DFT results

We ran DFT (r2SCAN) on CsCl-type MnNi (remark: without LO-TO splitting) and found that its highest optical phonon frequency at Γ is 257 1/cm.

We ran hybrid DFT (HSE06) on HfTaV2Ge2 in P4mm and found that its heat of formation is -0.6 eV atom⁻¹.

When CuSiO3 in Pmma, no. 51 (-1.6% biaxial strain in the (001) plane) is calculated with r²SCAN+rVV10 (remark: not the ground state), the largest local spin magnetic moment μ_spin is 0.693 Bohr magnetons.

When V3Mn4Si in R-3m, no. 166 is calculated with DFT-PBEsol, the magnetic moment is 0.1 μB/atom.

We ran vdW-DF3-opt1 on Ba3BiO in Pm-3m and found that its mean atomic volume is 31 Å3/atom.

We ran HSE06+D3(BJ) on AgS2TaO7 in Cmcm, no. 63 (-0.8% biaxial strain in the (100) plane) and found that its calculated minimum direct band gap is 3.574 eV.

We ran DFT-PBEsol on CrPt7 in I4/mmm, no. 139 (-3% uniaxial strain along [001]) (remark: doubtful) and found that its magnetic moment is 0.3 μB/atom.

When Cu3BiTe4 in P-43m is calculated with r²SCAN-L, the DOS within ~0.2 eV of EF is 0.651 states/eV per atom.

When Pb2H6Zn in P21/c is calculated with optB88-vdW, the mean atomic volume is 16 Å3/atom.

We ran DFT-PBEsol on GaAl5P6 in P31m, no. 157 and found that its static dielectric constant κ is 11.

When Ta4CrFe3 in I4/mmm, no. 139 (I4/mmm order with 50% unlike pairs) is calculated with DFT (r2SCAN) (remark: doubtful), the heat of formation is 0.0 eV atom⁻¹.

We ran HSE06@PBE on BaSrO2 in P-6m2, no. 187 (+2% uniaxial strain along [11-20], other dimensions held) and found that its calculated energy band gap is 4.3 eV.

We ran DFT-PBEsol on Hf5SnN8 in F-43m, no. 216 and found that its average electron effective mass is 0.39 m_0.

When RbKCu4Cl4I2 in Pm, no. 6 is calculated with DFT (r2SCAN), the calculated energy band gap is 2.5 eV.

In the lab, unstrained MgGeO3 (R-3) shows a volume of 9.67 Å³/atom (diffraction). We ran DFT-PBEsol on MgGeO3 ilmenite (-0.5% uniaxial strain along [0001]) and found that its mean atomic volume is 10 Å3/atom.

We ran WC on YGa3 in Pm-3m, no. 221 and found that its DOS within ~0.2 eV of EF is 0.411 states/eV per atom and its Fermi-surface average of vF is 7.579 10⁵ m/s.